Simulation summary

* Cr$_2$S$_2$BrCl (space group Pmm2, No. 25): r2SCAN+rVV10 atomic volume 21.1 A^3/atom
* CsCl-type PrHg: GGA-PBE atomic volume 28.9 A^3/atom [measured: volume = 27.41 Å³/atom (diffraction)]
* Ti$_3$W$_2$C$_3$N$_2$ (space group I4/mmm, No. 139): r²SCAN formation energy per atom -0.90 eV atom⁻¹
* LaRh2Zn3 (space group P6/mmm): r²SCAN atomic volume 17.4 A^3/atom
* LiTlO (space group P3m1, No. 156): rev-vdW-DF2 atomic volume 16.1 A^3/atom
* WReSiN3 (space group P-3m1): r²SCAN net magnetization 0.00 μB/atom
* Ba2FeReO6 (space group Fm-3m): r²SCAN maximum local moment m$_{max}$ 3.72 μ_B, μ_0M_s 0.27 T, spin polarization ratio at the Fermi energy (absolute value) 100 %, energy of the lowest non-ferromagnetic order relative to the ferromagnetic state 56 meV per magnetic atom [measured: saturation moment per atom = 0.3 μB (ordered double perovskite, high-field magnetization)]
* NaLiGeS$_3$ (space group P3$_1$, No. 144): HSE computed direct band gap 3.41 eV
* Y$_3$GaC (space group Pm-3m, No. 221): r²SCAN computed energy band gap 0.00 eV
* ZrFe$_6$Sn$_6$ (space group P6/mmm, No. 191): r2SCAN+rVV10 atomic volume 16.9 A^3/atom
* rock salt thorium monoarsenide: r2SCAN+rVV10 shear modulus G 51.6 GPa, Young modulus 134 GPa
* ThIF$_3$ (space group P-6m2, No. 187): HSE computed direct band gap 3.42 eV
* NaBiMgIrO6 (space group P21): r²SCAN net magnetization 0.00 μB/atom
* SrCuF$_5$ (space group C2/c, No. 15): a study of an altermagnet's splitting in HSE06 (with r2SCAN's k-mesh correction) (remark: from a coarse k-mesh) average altermagnetic spin splitting (HSE06) 0.022 eV
* SbAsTe3 (space group P1): HSE06+D3 formation energy per atom 0.02 eV atom⁻¹
* Bi2GeO5 (space group Cmc21): GGA-PBE atomic volume 15.2 A^3/atom [measured: volume = 14.46 Å³/atom (diffraction)]
* CuSi$_2$O$_5$ (space group Cmc2$_1$, No. 36): r2SCAN+D4 (remark: the magnetic order is undecided) maximum local moment m$_{max}$ 0.69 μ_B, μ_0M_s 0.00 T, energy of the lowest non-ferromagnetic order relative to the ferromagnetic state 0.0 meV per magnetic atom
* Li$_9$BN$_4$ (space group P2/m, No. 10): r2SCAN, harmonic minimum optical phonon frequency at q = 0 (r2SCAN, imaginary given as negative) 125 1/cm, ω$_{max}$(Γ) (r2SCAN, no LO-TO splitting) 1693 1/cm, ω$_{min}$ at cell-doubling q-points (r2SCAN, negative if imaginary) -76 1/cm, frequency of the most unstable phonon mode from r2SCAN (negative, or 0 if all modes are stable) -76 1/cm, max. phonon freq. (r2SCAN) 1737 1/cm
* potassium tetrafluoroiodate (space group I4/mcm, No. 140): PBE0 formation energy per atom -1.95 eV atom⁻¹
* CaVSbO$_6$ (space group P3, No. 143): r²SCAN shear modulus G 50 GPa, Young modulus 130 GPa
* Li$_5$V$_3$O$_8$ (space group P2/m, No. 10): r2SCAN+U formation energy per atom -2.46 eV atom⁻¹
* Li$_5$Mn$_3$N$_6$ (space group P31m, No. 157): r²SCAN net magnetization 0.57 μB/atom
* Fe$_4$BeSi$_4$ (space group I4mm, No. 107): r²SCAN theoretical density 6.41 g/cm³, E$_{hull}$ (compound itself excluded from the hull) 17 meV atom⁻¹, cohesive energy of the solid 4.83 eV atom⁻¹, density of states at the Fermi energy 0.14 per eV per atom
* RbBe$_2$Cl$_5$ (space group P31m, No. 157): GGA-PBE formation energy per atom -1.62 eV atom⁻¹